Within r²SCAN+rVV10, Cu2In2Te3S (space group C2) is found to have a calculated minimum vertical band gap in the presence of SOC of 0.31 eV.

Within DFT (r2SCAN), LaTa7O19 (space group P-6c2, No. 188) is found to have a calculated minimum vertical band gap in the presence of SOC of 3.57 eV.

PtS (space group P42/m) was studied in DFT (r2SCAN), where its calculated minimum vertical band gap in the presence of SOC equals 0.39 eV. In the lab, PtS (P42/mmc) shows a band gap of 0.64 eV (thermal gap).

PtP2O7 (space group P21/c) was studied in DFT (r2SCAN), where its calculated minimum vertical band gap in the presence of SOC equals 2.02 eV.

RhTeBr (space group P3m1) was studied in r²SCAN+rVV10, where its calculated minimum vertical band gap in the presence of SOC equals 1.32 eV.

HfSiO4 (space group I41/amd, No. 141) was studied in DFT (r2SCAN), where its calculated minimum vertical band gap in the presence of SOC equals 6.35 eV.

InSbSe (space group Pm, No. 6) was studied in r²SCAN+rVV10, where its calculated minimum vertical band gap in the presence of SOC equals 1.33 eV.

Within DFT (r2SCAN), PbZrO3 (space group Pnma, No. 62) is found to have a calculated minimum vertical band gap in the presence of SOC of 2.79 eV.

Within r²SCAN+rVV10, Hf3ZrSe8 (space group R-3m, No. 166) is found to have a calculated minimum vertical band gap in the presence of SOC of 0.45 eV.

Within DFT (r2SCAN), Sr2GaSbO6 (space group I4/m, No. 87) is found to have a calculated minimum vertical band gap in the presence of SOC of 2.25 eV.

Within DFT (r2SCAN), Bi2Si3O9 (space group P63/m, No. 176) is found to have a calculated minimum vertical band gap in the presence of SOC of 3.99 eV.

Rb3Sb2I6Br3 (space group P-3m1) was studied in r²SCAN+rVV10, where its calculated minimum vertical band gap in the presence of SOC equals 1.50 eV.

Within r²SCAN+rVV10, C14H14Cl2N4Pb (space group P2/c, No. 13) is found to have a calculated minimum vertical band gap in the presence of SOC of 2.08 eV.

orthorhombic Bi2Se3 (space group Pnma) was studied in r²SCAN+rVV10, where its calculated minimum vertical band gap in the presence of SOC equals 0.79 eV. As measured, Bi2Se3 (tetradymite type, R-3m) has a band gap of 0.28 eV.

Within r²SCAN+rVV10, TlTaOBr4 (space group C2) is found to have a calculated minimum vertical band gap in the presence of SOC of 1.91 eV.

Within r²SCAN+rVV10, Tl2SnSeS (space group P21/m) is found to have a calculated minimum vertical band gap in the presence of SOC of 0.50 eV.

Within DFT (r2SCAN), BiMg2O2(PO4) (space group Cmcm, No. 63) is found to have a calculated minimum vertical band gap in the presence of SOC of 3.84 eV.

Bi12TiO20 (space group I23, No. 197) was studied in DFT (r2SCAN), where its calculated minimum vertical band gap in the presence of SOC equals 2.84 eV.

Hf(SO4)2·4H2O (space group Fddd, No. 70) was studied in r²SCAN+rVV10, where its calculated minimum vertical band gap in the presence of SOC equals 5.32 eV.

orthorhombic Bi2SiO5 (space group Cmc21, No. 36) was studied in DFT (r2SCAN), where its calculated minimum vertical band gap in the presence of SOC equals 3.03 eV.

AgZn2AlTe4 (space group I-42m, No. 121) was studied in r²SCAN+rVV10, where its calculated minimum vertical band gap in the presence of SOC equals 1.40 eV.

HfTiO4 (space group P-1, No. 2) was studied in DFT (r2SCAN), where its calculated minimum vertical band gap in the presence of SOC equals 3.74 eV.

Within r²SCAN+rVV10, Tl2SeO3 (space group C2/m, No. 12) is found to have a calculated minimum vertical band gap in the presence of SOC of 2.91 eV.

Li3TaO4 (space group P2/c, No. 13) was studied in DFT (r2SCAN), where its calculated minimum vertical band gap in the presence of SOC equals 5.17 eV. Experiment gives Li3TaO4 (alloy, Fm-3m) a smallest direct gap of 4.95 eV (diffuse reflectance).

Within DFT (r2SCAN), lithiowodginite (LiTa3O8) is found to have a calculated minimum vertical band gap in the presence of SOC of 3.99 eV.

Ag2Ga2Te3S (space group C2) was studied in r²SCAN+rVV10, where its calculated minimum vertical band gap in the presence of SOC equals 0.83 eV.

PbSnIBr3 (space group Cmcm) was studied in r²SCAN+rVV10, where its calculated minimum vertical band gap in the presence of SOC equals 1.52 eV.

Within DFT (r2SCAN), BeSnAsP (space group Cc, No. 9) is found to have a calculated minimum vertical band gap in the presence of SOC of 1.16 eV.

Ca2BiO2(AsO4) (space group Cmc21) was studied in DFT (r2SCAN), where its calculated minimum vertical band gap in the presence of SOC equals 3.47 eV.

Within r²SCAN+rVV10, BiF3 (space group Imm2, No. 44) is found to have a calculated minimum vertical band gap in the presence of SOC of 4.90 eV.

Within r²SCAN+rVV10, TlCd2InCl8 (space group C2/m) is found to have a calculated minimum vertical band gap in the presence of SOC of 3.23 eV.

Within DFT (r2SCAN), Ca2YTaO6 (space group P21/c, No. 14) is found to have a calculated minimum vertical band gap in the presence of SOC of 4.61 eV.